Formula	Space group	expt.	Method	V/N [Å^3/atom]
Cs7KF8	Fm-3m	-	PET-MAD-S 1.6+D3(BJ) (machine-learned potential)	25.8
Cu5SbAsO10	P1	-	r2SCAN	11.9
CsKPdCl4	Imma	-	PBEsol	32.4
magnesium aluminum oxide spinel	-	volume 9.45 Å³/atom (diffraction)	LDA	9.2
Na2LiRh3O6	C2/m	-	r2SCAN	10.3
CdMgSSe	R3m	-	PBEsol	25.3
stishovite (SiO2)	P42/mnm	volume 7.75 Å³/atom (diffraction)	LDA	7.7
Pd3Ru	Imm2	-	PBEsol	14.2
Ga4Sb3P	P-43m	-	PBE	27.6
Cs3Mg3BrCl8	Cm	-	r2SCAN	28.0
HfTi2N3	P-3m1	-	PBE	10.3
CoCuAl4	P4/mmm	-	PBEsol	15.3
bismuth oxyselenide	I4/mmm	volume 18.49 Å³/atom (diffraction)	SevenNet-l3i5 (machine-learned potential)	19.1
NaFeAs	P4/nmm	-	MACE-MPA-0 (machine-learned potential)	16.7
Sr2Bi2O4BrCl	Amm2	-	LDA	19.6
zinc-blende gallium(III) phosphide	-	volume 20.24 Å³/atom (diffraction)	PBE	20.9
Pb2HfTiO6	P4/mmm	-	LDA+U	12.7
ScInAl2O6	R3	-	SevenNet-l3i5 (machine-learned potential)	10.6
Sc2InN3	P-3m1	-	PBE	12.0
WSeTe	P-3m1	-	r2SCAN+D3(BJ)	22.9
ZnSiN2	P3m1	-	MACE-MPA-0 (machine-learned potential)	10.9
wurtzite gallium(III) nitride	-	volume 11.52 Å³/atom (diffraction)	PBEsol	11.4
Bi2Sb4Te9	C2/m	-	PET-OMat-S+D3(BJ) (machine-learned potential)	32.7
NbWO4	Cmmm	-	PBE	11.7
Mg3ZnCd2O6	Pm	-	BLYP	14.1
Zr2TiGeO8	Pmmm	-	PBE	11.7
TiMnZnPb	Pmm2	-	PET-OMat-S (machine-learned potential)	17.9
ZnBi2Se4	R-3m	-	PET-OMAD-S+D3(BJ) (machine-learned potential)	23.8
cubic disodium tungstate	-	volume 13.59 Å³/atom (298 K, diffraction)	PBEsol	13.6
tetragonal BaPbO3	I4/mcm	BaPbO3 (C2/m): volume 15.47 Å³/atom (diffraction)	PBE	16.5
HfZrSi2O8	I-4m2	-	MACE-MPA-0 (machine-learned potential)	11.2
TiSiGe	F222	-	PBE	15.2